r2SCAN meta-GGA run on B1 LiH(110) slab, d_slab = 8.5 Å finished: ionisation energy = 4.6 eV
HSE06@PBE run on CaSO₄(110) slab in F4̄3m, d_slab = 9.1 Å finished: ionisation energy = 8.0 eV
HSE06@PBE run on Ta₂O₅(010) slab in Cmmm, d_slab = 19.7 Å finished: ionisation energy = 6.8 eV
r2SCAN meta-GGA run on ordered WTe₀.₇₅Se₁.₂₅, two-dimensional crystal (remark: doubtful) finished: ionisation energy = 4.9 eV
optB88-vdW run on BiSbTe₃ in P2/m, two-dimensional crystal, thickness 1 layer finished: ionisation energy = 5.3 eV
rSCAN run on CrSBr in Pmmn, sheet, 2 layers finished: ionisation energy = 6.4 eV
DFT (PBE) run on ordered Mg₀.₅Hg₀.₅S(112̄0) slab in R3m, d_slab = 8.3 Å finished: ionisation energy = 6.1 eV
HSE06@PBE run on zinc-blende AlP in F-43m, (110) surface, 11.6 Å film finished: ionisation energy = 6.2 eV
RPBE run on In2S3 in R-3c, (0001) surface, 8.8 Å film finished: ionisation energy = 6.8 eV
rev-vdW-DF2 run on GeSb2Se4 in R3m, sheet, 1 layer (remark: doubtful) finished: ionisation energy = 5.0 eV
DFT (PBE) run on ordered Rb₀.₅K₀.₅Br₀.₅I₀.₅(110) slab in P4/mmm, d_slab = 3.5 Å finished: ionisation energy = 5.6 eV
r2SCAN meta-GGA run on AlBN2 in P3m1, (11-20) surface, 5.7 Å film finished: ionisation energy = 5.3 eV
DFT (PBEsol) run on rocksalt KCl(001) slab, d_slab = 15.6 Å finished: ionisation energy = 6.3 eV; vs measured: KCl (Fm-3m): ionisation energy 8.6 eV (slow-electron absorption)
HSE06@PBE run on In₃AlGa₂P₃As₃(010) slab in Cm, d_slab = 6.1 Å finished: ionisation energy = 5.6 eV
HSEsol run on 4H-C(0001) slab, 8.3-Å-thick slab passivated with hydrogen finished: ionisation energy = 4.2 eV
LAK run on R-Nb₂O₅(110) slab in C2/m, d_slab = 3.7 Å finished: ionisation energy = 7.1 eV; vs measured: Nb2O5 (phase not stated): ionisation energy 7.79 eV
DFT (PBEsol) run on monoclinic HfO₂(010) slab, d_slab = 10.3 Å finished: ionisation energy = 3.7 eV
DFT (PBEsol) run on Mg5ZnO6, (100) film, about 13 Å thick finished: ionisation energy = 5.1 eV
HSE06@PBE run on InGa3S4, sheet (remark: doubtful) finished: ionisation energy = 6.9 eV
r2SCAN+D3(BJ) run on Ba₂Ag₂PBi(112̄0) slab in P6̄m2, d_slab = 4.7 Å finished: ionisation energy = 3.4 eV
DFT-LDA run on ordered Ga₀.₅Al₀.₅P₀.₅As₀.₅(112̄0) slab in P3m1, d_slab = 5.9 Å finished: ionisation energy = 5.6 eV
r2SCAN meta-GGA run on InGaAlAs₃(101̄0) slab in P6₃mc, d_slab = 7.1 Å finished: ionisation energy = 5.1 eV
DFT (PBE) run on sphalerite-type CdTe(110) slab, d_slab = 7.0 Å finished: ionisation energy = 5.3 eV; vs measured: ionisation energy 5.79 eV (single crystal, (110) face, 1x1 surface)
DFT (PBE) run on AlAs, (110) surface slab, ~12 Å thick, outermost As replaced by Sb finished: ionisation energy = 4.7 eV
rVV10 run on 3R-MoSSe, two-dimensional crystal, thickness 1 layer (remark: doubtful) finished: ionisation energy = 5.5 eV
DFT (PBE) run on rutile GeO₂(100) slab in P4₂/mnm, d_slab = 11.2 Å finished: ionisation energy = 8.3 eV
HSEsol run on ordered In₀.₅Ga₀.₅Se in P6₃mc, two-dimensional crystal, 3L (remark: doubtful) finished: ionisation energy = 5.7 eV
DFT-LDA run on double perovskite Sr₂MgWO₆(100) slab in I4/m, d_slab = 11.1 Å finished: ionisation energy = 5.4 eV
RPBE run on ordered Mg₀.₅Cd₀.₅Se₀.₇₅Te₀.₂₅(112̄0) slab in P3m1, d_slab = 6.6 Å finished: ionisation energy = 5.7 eV
DFT (PBEsol) run on MgZnO2 in P3m1, (11-20) surface, 8.2 Å film finished: ionisation energy = 5.4 eV
HSE06@PBE run on 2H-WTe2 in P63/mmc, sheet, 2 layers finished: ionisation energy = 4.6 eV
DFT (PBE) run on ordered In₀.₄Ga₀.₆As(112̄0) slab in R3m, d_slab = 4.1 Å finished: ionisation energy = 5.0 eV